First-principles data

Crystal & Symmetry & Method & Remark & Formation energy per atom [eV/atom] & lab value \\
\hline
Pd$_{2}$AuSbSn & P3m1, trigonal & PET-MAD-S 1.6 (machine-learned potential) & - & -0.31 & - \\
W2PtAl5 & P4/mmm & GGA-PBE & doubtful: it includes the strain energy of another functional's geometry & -0.15 & - \\
TiCu & Pmma & SevenNet-0 (machine-learned potential) & doubtful: it relaxed to a cell whose proportions differ from the given one's by over 8% & -0.11 & TiCu (P4/nmm): formation enthalpy = -22.25 kJ/mol (calorimetry) \\
beta-SrSi2 & I41/amd & GGA-PBEsol & - & -0.43 & formation enthalpy = -120.9 kJ/mol (298 K, Knudsen effusion mass spectrometry and weight loss) \\
CaLi$_{2}$GeO$_{4}$ & I$\bar{4}$2m, tetragonal & RPBE & - & -2.21 & - \\
RuO2 & P42/mnm & GGA-PBE & - & -1.05 & formation enthalpy = -305 kJ/mol (tetragonal, 298 K) \\
Pb$_{3}$BaSe$_{4}$ & Pm$\bar{3}$m, cubic & GGA-PBEsol & - & -0.89 & - \\
TiHfC$_{2}$ & P4/nmm, tetragonal & MACE-MPA-0 (machine-learned potential) & - & -0.89 & - \\
WSi$_{3}$C$_{4}$ & P3m1, trigonal & GGA-PBEsol & - & 0.02 & - \\
Hf3NbB8 & P6/mmm & GGA-PBEsol & - & -1.02 & - \\
RhNiAg2 & P4/mmm & WC & doubtful: it includes the strain energy of another functional's geometry & 0.31 & - \\
ZnAl2Se4 & I-4 & rSCAN & doubtful: it includes the strain energy of another functional's geometry & -1.00 & - \\
TaZr$_{2}$C$_{3}$ & I4/mmm, tetragonal & optB88-vdW & doubtful: it includes the strain energy of another functional's geometry & -0.95 & - \\
HfF$_{2}$ & I4/mmm, tetragonal & SCAN & doubtful: it includes the strain energy of another functional's geometry & -2.40 & - \\
LaI$_{2}$ & Fm$\bar{3}$m, cubic & PET-MAD-S 1.6 (machine-learned potential) & - & -1.68 & - \\
CoW$_{2}$B$_{2}$ & Immm, orthorhombic & r²SCAN & - & -0.43 & - \\